First-principles data

YRuO4(001) slab (No. 14), 7.2 Å thick layer by HISS+SOC (remark: doubtful) → calculated E_g (direct) 1.231 eV
Li2ZrF6 (P-31m), (10-11) surface, 12.6 Å film by r2SCAN+rVV10 → electron affinity χ 3.16 eV
Sr2Pt3Sn (No. 166), Na_Sr defect, 1 out of 8 by PBEsol → near-Fermi-level density of states (DOS, window half-width ≈ 0.4 eV) 0.432 states/eV per atom
Hf3TaSe8, two-dimensional crystal by r2SCAN+D3(BJ) → near-Fermi-level density of states (DOS, window half-width ≈ 0.4 eV) 0.298 states/eV per atom
MgCdZnSe3 (Imm2), (010) surface, 4.2 Å film by SCAN+rVV10 → calculated band gap 2.61 eV
TiFeTe (F-43m), Cl substituting for Te, 1 in 16 by SCAN+rVV10 → calculated largest spacing between adjacent energy levels near the Fermi level 0.642 eV, calculated energy separation between the highest filled and lowest empty states 0.077 eV
Ti3CoPd2 (No. 123) by SOGGA → net magnetic moment μ 0.08 Bohr magnetons per atom
BaAg3In, (100)-cut slab, ~8 Å thick, outermost Ag replaced by Cu by HSE06 → workfunction 3.22 eV
NiCu4 (No. 87) by PBEsol → calculated band gap 0.00 eV; vs lab value: Cu0.8Ni0.2 (alloy): band gap 0 eV (metallic, no gap)
rock-salt indium arsenide (No. 225), Pt_In defect, 1 out of 16 by rMS-RPBEl → near-Fermi-level density of states (DOS, window half-width ≈ 0.4 eV) 0.488 states/eV per atom
Al12Si(001) slab (No. 204), 3.8 Å thick layer by r²SCAN → surface energy σ 0.97 J/m^2
BaSrTe2(11-20) slab (No. 160), 11.7 Å thick layer by PET-MAD-S 1.6 (machine-learned potential) → surface energy σ 0.57 J/m^2
TiAuAl(110) slab (No. 107), 8.3 Å thick layer by r²SCAN → surface energy σ 1.54 J/m^2
Hf2CSn (R3m), (11-20) surface, 8.2 Å film by r²SCAN → calculated band gap 0.00 eV
K2TiF5 (Immm), (100) surface, 6.0 Å film by PBEsol → surface energy σ 0.45 J/m^2
wurtzite cadmium telluride (No. 186) by HSE06 → calculated largest spacing between adjacent energy levels near the Fermi level 1.609 eV, calculated energy separation between the highest filled and lowest empty states 1.609 eV; vs lab value: CdTe (P63mc): band gap 1.47 eV (film, UV-Vis absorption)
Au8InSn2 (C2/m), (001) surface, 12.9 Å film by vdW-DF → near-Fermi-level density of states (DOS, window half-width ≈ 0.2 eV) 0.290 states/eV per atom
Mn2InTaO6 (No. 146), Tl_In defect, 1 out of 4 by r2SCAN+rVV10 → net spin magnetization integrated over the cell 0.000 Bohr magnetons, maximum local spin moment 4.300 Bohr magnetons
BaAgAsTe3 (P21/m) by PET-OMAD-S (machine-learned potential) → formation enthalpy -0.57 eV atom⁻¹
MgLa2GeO6 (R-3), Sb substituting for Ge, 1 in 7 by r²SCAN → net spin magnetization integrated over the cell 1 Bohr magnetons, maximum local spin moment 0.217 Bohr magnetons
Hf2ZrAlN (No. 36) by HSE06 → formation enthalpy -1.04 eV atom⁻¹
Ni3AgIn2 (No. 187), neutral Vac_Ni defect, 36-atom cell, chemical potentials of the pure elements by HSE06 (remark: doubtful: it includes the strain energy of another functional's geometry) → formation energy E_f 0.81 eV
CrMnSe4, neutral Se vacancy (next to 2 Cr and 1 Mn) in a sheet, 36-atom cell by r2SCAN+rVV10 → near-Fermi-level density of states (DOS, window half-width ≈ 0.4 eV) 0.328 states/eV per atom, DOS spin polarization near E_F 67.57 %, net spin magnetization integrated over the cell 32.51 Bohr magnetons, maximum local spin moment 3.486 Bohr magnetons
In2Al2P3As (P3m1), neutral Al vacancy (next to 1 As and 3 P), 32-atom cell by HSE06 (remark: doubtful: the moment doesn't fit the electron count, so bands are partly filled on this k-mesh) → calculated largest spacing between adjacent energy levels near the Fermi level 0.709 eV, calculated energy separation between the highest filled and lowest empty states 0.000 eV, net spin magnetization integrated over the cell 2 Bohr magnetons, maximum local spin moment 0.268 Bohr magnetons
SnGeO3 (P21/c), sheet, 2 layers by HSE06 → electron affinity χ 3.32 eV
Ti7Cr6 (No. 166) by r²SCAN → near-Fermi-level density of states (DOS, window half-width ≈ 0.4 eV) 1.167 states/eV per atom
Mg4MnSTe4(100) slab (No. 82), 9.8 Å thick layer by r²SCAN → ionization potential (IP) 5.38 eV
In6Se3S5 (No. 8) by r²SCAN → incompressibility 54 GPa
MnNi3(0001) slab (No. 194), 4.0 Å thick layer by HSE06 (remark: doubtful) → near-Fermi-level density of states (DOS, window half-width ≈ 0.2 eV) 0.180 states/eV per atom, DOS spin polarization near E_F 18.37 %
Y4AsP2 (No. 11), neutral Vac_P defect, 28-atom simulation cell by r²SCAN → near-Fermi-level density of states (DOS, window half-width ≈ 0.4 eV) 0.620 states/eV per atom
Ga3Bi(0001) slab (No. 194), 9.2 Å thick layer by PBEsol → surface energy σ 0.50 J/m^2
BaMnO3 (R3m), neutral O vacancy (site 1 of 3), 30-atom cell, from the pure elements by optPBE-vdW (remark: doubtful: it includes the strain energy of another functional's geometry) → formation energy E_f 3.68 eV